DFT results

- triclinic CsSiTe3 (P-1): BLYP calculated smallest direct gap 1.359 eV
- rhombohedral MgInAlO4 (R3m), uniaxial strain ε = +2% along [0001]: r2SCAN50 calculated smallest direct gap 7.822 eV
- tetragonal Ca2CdZn2Te5 (I-4m2): HSEsol calculated smallest direct gap 2.061 eV, hole effective mass mh* harmonically averaged over directions 0.504 m0
- beta′-molybdenum trioxide, strained +2.25% in shear between [010] and [001]: DFT-HSE06 calculated smallest direct gap 2.851 eV [lab value: MoO3 (orthorhombic alpha-MoO3, Pnma): smallest direct gap 3.2 eV (nanostructure, diffuse reflectance spectroscopy)]
- tetragonal Li2ZnSiS4 (I-4): DFT-PBEsol calculated smallest direct gap 3.320 eV
- tetragonal CaCu2SiTe4 (I-42m): evGW0@r2SCAN (remark: doubtful: the k-mesh, or the interpolation on it, may be too coarse) calculated smallest direct gap 2.016 eV
- rhombohedral CdAlPSe (R3m): M06-2X calculated smallest direct gap 4.646 eV
- tetragonal Ga4AlAs5 (I-4): DFT-PBEsol calculated smallest direct gap 0.729 eV [lab value: Al0.2Ga0.8As (alloy, F-43m): band gap 1.7 eV (film, host layers of quantum well solar cell)]
- monoclinic magnesium tetraphosphide (P21/c), at a pressure of 2.5 GPa: M06-HF calculated smallest direct gap 5.182 eV
- trigonal PtZr2S3Se3 (P3m1): HSE06+D3(BJ) calculated smallest direct gap 1.373 eV, hole effective mass mh* harmonically averaged over directions 0.518 m0, Voigt–Reuss–Hill shear modulus 36.40 GPa, E_VRH 88.08 GPa, elastic stiffness c11 159.5 GPa, elastic stiffness c12 36.11 GPa
- rhombohedral BaCaPBr (R3m), in the BaCaPCl lattice: ωB97X calculated smallest direct gap 6.691 eV
- tetragonal K3InI4 (I4/mmm), uniaxial strain ε = +2% along [100]: DFT-HSE06 calculated smallest direct gap 2.911 eV
- trigonal In3Al3Sb2As4 (P3m1): DFT-HSE06 calculated smallest direct gap 0.831 eV
- Be2SnGeAs4 (I-4), +2% biaxial strain in the (001) plane: mBEEF calculated smallest direct gap 1.258 eV
- trigonal ZnCd2SSe2 (P3m1): DFT-HSE06 (remark: doubtful) calculated smallest direct gap 1.136 eV
- orthorhombic InGa3AlAs5 (Imm2): DFT-HSE06 calculated smallest direct gap 1.245 eV
- monoclinic vanadium pentasulfide (P21/m), (001) in-plane biaxial strain of -0.5%: TPSSh calculated smallest direct gap 0.288 eV
- orthorhombic potassium iodate (Pmn21): DFT-HSE06 calculated smallest direct gap 3.789 eV [lab value: KIO3 (P1): optical gap 4.02 eV (single crystal, 298 K, optical absorption edge)]
- tetragonal Hf2PtNiGe2 (P-4m2): DFT (LDA) calculated smallest direct gap 0.640 eV
- rhombohedral InBP2 (R3m), uniaxial strain ε = -1.2% along [1-100]: DFT-HSE06 calculated smallest direct gap 0.863 eV
- orthorhombic B3P2Sb (Imm2), uniaxial strain ε = +3.6% along [100]: DFT-PBEsol calculated smallest direct gap 0.740 eV
- Ag2HgGeS2Te2 (Fmm2): HISS (remark: doubtful) calculated smallest direct gap 0.945 eV
- monoclinic MgZn3Se2Te2 (Cm): DD-r2SCANH calculated smallest direct gap 2.274 eV
- tetragonal TiSi4C5 (I-4): HSEsol calculated smallest direct gap 2.689 eV